Within r2SCAN+rVV10, Pt15Hg2Pb4Bi8Te2 (space group R-3m) is found to have a formation energy of -0.23 eV per atom. Mn2FeAu2 (space group I4/mmm) was studied in r²SCAN, where its formation energy equals -0.08 eV per atom. Y3Cu3P4 (space group R-3m) was studied in r²SCAN, where its formation energy equals -1.14 eV per atom. stannite-type Cu2HgGeTe4 was studied in r2SCAN+rVV10, where its formation energy equals -0.12 eV per atom. Within r²SCAN, Au2NiAl (space group P4mm) is found to have a formation energy of -0.28 eV per atom. BeGaVO4 (space group Pnma) was studied in r²SCAN, where its formation energy equals -2.52 eV per atom. HfPd5Te2 (space group I4/mmm) was studied in r²SCAN, where its formation energy equals -0.66 eV per atom. LuHfTaO6 (space group Pc) was studied in HSE, where its formation energy equals -3.40 eV per atom. Within r2SCAN+rVV10, Th3C4As (space group I-42m) is found to have a formation energy of -0.58 eV per atom. Within HSEsol, CaAg16In15Se16S15At (space group P1) is found to have a formation energy of -0.56 eV per atom. Within r2SCAN+rVV10, GaAl4As5 (space group Cmc21) is found to have a formation energy of -0.57 eV per atom. Within r2SCAN+rVV10, K2Pt2Te (space group Fmmm) is found to have a formation energy of -0.35 eV per atom. AgTa3S6 (space group P6_3/mcm) was studied in r2SCAN+rVV10, where its formation energy equals -1.08 eV per atom. Within HSE, magnesium niobate (space group I4_1/amd) is found to have a formation energy of -2.79 eV per atom. As measured, MgNb2O6 (Pbcn) has a formation enthalpy of -2576 kJ/mol (powder, DSC heat of reaction of MgO with Nb2O5). Within r²SCAN, La4Si3O12 (space group I-43d) is found to have a formation energy of -3.51 eV per atom. CuZn2Al3O8 (space group R-3m) was studied in r²SCAN, where its formation energy equals -2.41 eV per atom. MgW2O6 (space group Pmn2_1) was studied in r2SCAN+U, where its formation energy equals -2.27 eV per atom. Within r2SCAN+rVV10, GaTi2VO8 (space group Cmce) is found to have a formation energy of -2.86 eV per atom. Within r²SCAN, MnFeCo2 (space group P4/nmm) is found to have a formation energy of -0.18 eV per atom. Nd4TeSe5 (space group I-4) was studied in r2SCAN+rVV10, where its formation energy equals -2.12 eV per atom. Within r2SCAN+U, Ba16CuV7F48 (space group P-1) is found to have a formation energy of -3.72 eV per atom. potassium nickel(IV) periodate (space group P312) was studied in r2SCAN+U, where its formation energy equals -0.87 eV per atom. Within r2SCAN+rVV10, Zr6TlAl6C9Sb2 (space group P-3m1) is found to have a formation energy of -0.61 eV per atom. manganese(II) oxide (space group P6_3/mmc) was studied in r²SCAN, where its formation energy equals -1.87 eV per atom. Measurements on MnO (Fm-3m) find a formation enthalpy of -384.9 kJ/mol (298 K).